compound; symmetry; case; functional; remark; result; measured
ZnS (zinc monosulfide); P63mc, No. 186; initialized in form 1 of P63mc; HSE06@PBE; -; theoretical lowest direct bandgap 3.324 eV; ZnS (cubic, F-43m): band gap 3.8 eV (single crystal)
InSnBr3; Pnma; -; GGA-PBE; -; theoretical lowest direct bandgap 1.997 eV; -
YSc3InN5; Cm; -; GGA-PBE; doubtful: it includes the strain energy of another functional's geometry; formation energy from the elements -1.4 eV/atom; -
Cd5ZnSSe5; Pm; -; Stillinger-Weber (force field); -; bulk modulus 58 GPa; -
alpha-tungsten diphosphide; -; uniaxial strain ε = -2.25% along [100]; GGA-PBEsol; -; theoretical electronic band gap 0.0 eV; unstrained WP2 (Cmc21): band gap 0 eV (a metal, no gap)
Cu2InAlO4; P-3m1; +2% biaxial strain in the (10-10) plane, other dimensions held; GGA-PBEsol; -; "mean nearest-neighbor separation 1.919 Å; minimum distance from Al to its nearest neighbors 1.990 Å; maximum distance from Al to its first-shell neighbors 2.027 Å"; -
orthorhombic barium diiodide; -; -; PBE0; -; theoretical electronic band gap 5.2 eV; -
ordered In0.75Ga0.25Se; P3m1, No. 156; -; PBE+D3(BJ); without LO-TO splitting; maximum zone-center phonon frequency (no LO-TO splitting) 258 cm-1; -
PtAu; Pm-3m, No. 221; -; PET-OMAD-S (machine-learned potential); -; formation energy from the elements 0.1 eV/atom; -
Sn4S5Se3; Cm; Cm order with 50% unlike pairs; PBE+D3(BJ); -; "density 5.090 g/cm^3; mean nearest-neighbor separation 2.619 Å; unit-cell parameter a 24.44 Å; lattice parameter b 3.735 Å; lattice constant c 6.456 Å; interaxial angle β in the conventional cell 105.1 °"; -
ReFe2Si; Fm-3m, No. 225; -; GGA-PBEsol; -; bulk modulus 292 GPa; -
HfS2 (hafnium(IV) sulfide); -; isolated sheet; RPBE+SOC; -; CBM depth below vacuum 5.0 eV; -